Computed values

tetragonal ordered Sn0.25Si0.75 (P-4m2), +3% uniaxial strain along [100]
functional: r²SCAN
cell volume per atom: 23.8 A^3/atom

rock-salt ScS (Fm-3m), +1.2% uniaxial strain along [110]
functional: HSE
cell volume per atom: 17.5 A^3/atom
measured: unstrained ScS (Fm-3m): volume 17.23 Å³/atom (diffraction)